We ran PET-MAD-S 1.6 (machine-learned potential) on Ga5AsSb4 (space group I-4m2) and found that its energy of formation is -0.3 eV per atom.

When alpha-cristobalite SiO2 is calculated with PBE+D3(BJ), the energy of formation is -2.6 eV per atom. In the lab, it shows a formation enthalpy of -908.3 kJ/mol (298 K).

When AlIn2GaPAs3 (space group Pm) is calculated with DFT-PBE, the energy of formation is -0.3 eV per atom.

We ran DFT-PBEsol on Al2InGaO6 (space group R3) (remark: doubtful: it includes the strain energy of another functional's geometry) and found that its energy of formation is -2.4 eV per atom.

When Cd2ZnHgSSe3 (space group Pm) is calculated with MACE-MPA-0 (machine-learned potential), the energy of formation is -0.5 eV per atom.

We ran DFT (LDA) on a sheet of Mo2S3Se (space group Cm) (1 layer) (remark: doubtful: it includes the strain energy of another functional's geometry) and found that its energy of formation is -1.0 eV per atom.

When a sheet of Sc3Sb5Te12 is calculated with PET-OMAD-S (machine-learned potential), the energy of formation is -0.5 eV per atom.

When gamma-TiCu (space group P4/nmm) is calculated with DFT-PBE (remark: doubtful: it includes the strain energy of another functional's geometry), the energy of formation is -0.1 eV per atom. As measured, TiCu (P4/nmm) has a formation enthalpy of -22.25 kJ/mol (calorimetry).

When InGa2AlAs3N (space group Cm) is calculated with DFT-r2SCAN, the energy of formation is -0.4 eV per atom.

When Ba2TiSnO6 (space group P4/mmm) is calculated with DFT-PBEsol, the energy of formation is -2.8 eV per atom.

We ran SevenNet-0 (machine-learned potential) on SnGeSi4O12 (space group C222) and found that its energy of formation is -2.4 eV per atom.

We ran DFT-PBE on Cs2LiGaH6 (space group P-3m1) and found that its energy of formation is -0.2 eV per atom.

We ran DFT-r2SCAN on pyrite-type PtP2 (space group Pa-3) and found that its energy of formation is -0.8 eV per atom.

When Hf2ZrIn3C6 (space group P2/m) is calculated with DFT-PBEsol, the energy of formation is 0.4 eV per atom.

When Ir2Co3 (space group Immm) is calculated with PET-OMat-S (machine-learned potential), the energy of formation is 0.0 eV per atom.

We ran DFT-r2SCAN on a freestanding sheet of Bi3Sb3Se3Te2S4 (remark: doubtful: it includes the strain energy of another functional's geometry) and found that its energy of formation is -0.3 eV per atom.

When Al5In3P6As2 (space group C2) is calculated with r²SCAN+D3(BJ) (remark: doubtful: it includes the strain energy of another functional's geometry), the energy of formation is -0.5 eV per atom.

We ran PET-OMat-S (machine-learned potential) on Sn2Ge3 (space group Cm) and found that its energy of formation is 0.0 eV per atom.

When a sheet of MoReSe2S2 is calculated with DFT-PBE, the energy of formation is -0.5 eV per atom.

We ran DFT-r2SCAN on TaP (space group P-6m2) (remark: doubtful: it includes the strain energy of another functional's geometry) and found that its energy of formation is -1.0 eV per atom.

We ran MACE-MPA-0 (machine-learned potential) on fluorite-type Al2Cu (space group Fm-3m) and found that its energy of formation is -0.2 eV per atom. Experiment gives Al2Cu (θ, I4/mcm) a formation enthalpy of -40.2 kJ/mol, or -0.139 eV/atom.

When Hf6Al2CN (space group C2/m) is calculated with DFT-r2SCAN, the energy of formation is -0.9 eV per atom.

When InGaP2N4O2 (space group P1) is calculated with revPBE, the energy of formation is -0.6 eV per atom.

We ran r²SCAN+D3(BJ) on LuScY2O6 (space group Cm) (remark: doubtful: it includes the strain energy of another functional's geometry) and found that its energy of formation is -3.8 eV per atom.